{"compound": "CdPb3S4", "space_group": "Imma", "method": "r2SCAN", "V/N [Å³/atom]": 25.3}
{"compound": "C2H4Sb4", "space_group": "Cc", "method": "rVV10", "V/N [Å³/atom]": 20.1}
{"compound": "NiCo2TiSi5", "space_group": "P3m1", "system": "uniaxially strained by +1.6% along [11-20]", "method": "MACE-MPA-0 (machine-learned potential)", "V/N [Å³/atom]": 13.7}
{"compound": "dihafnium silicide (Hf2Si)", "space_group": "I4/mcm", "system": "uniaxially strained by +3% along [100]", "method": "r2SCAN", "V/N [Å³/atom]": 18.8}
{"compound": "Ru4OsCrTa6", "space_group": "Immm", "system": "under 6 GPa pressure", "method": "r2SCAN", "V/N [Å³/atom]": 15.2}
{"compound": "MoWNbSe6", "space_group": "P3m1", "method": "GFN1-xTB (tight binding)", "remark": "doubtful: it relaxed to a cell whose proportions differ from the given one's by over 8%", "V/N [Å³/atom]": 18.6}
{"compound": "cubic titanium(IV) sulfide", "method": "rSCAN", "V/N [Å³/atom]": 19.6, "experiment": "TiS2 (C2/m): volume 39.12 Å³/atom (diffraction)"}
{"compound": "Pb6SnO8", "space_group": "Fm-3m", "method": "PBEsol", "V/N [Å³/atom]": 17.8}
{"compound": "FeWO4Cl", "space_group": "Pmmn", "system": "spins parallel", "method": "r2SCAN+rVV10", "V/N [Å³/atom]": 16.7}
{"compound": "LuYH2O2S2", "space_group": "Pm", "method": "r2SCAN", "V/N [Å³/atom]": 15.1}
{"compound": "LuYN2", "space_group": "P-3m1", "system": "(0001) in-plane biaxial strain of -1.2%", "method": "HSE06", "V/N [Å³/atom]": 13.8}
{"compound": "CoPt6In", "space_group": "P4/mmm", "system": "-0.5% biaxial strain in the (001) plane", "method": "r2SCAN", "remark": "not the ground state", "V/N [Å³/atom]": 15.3}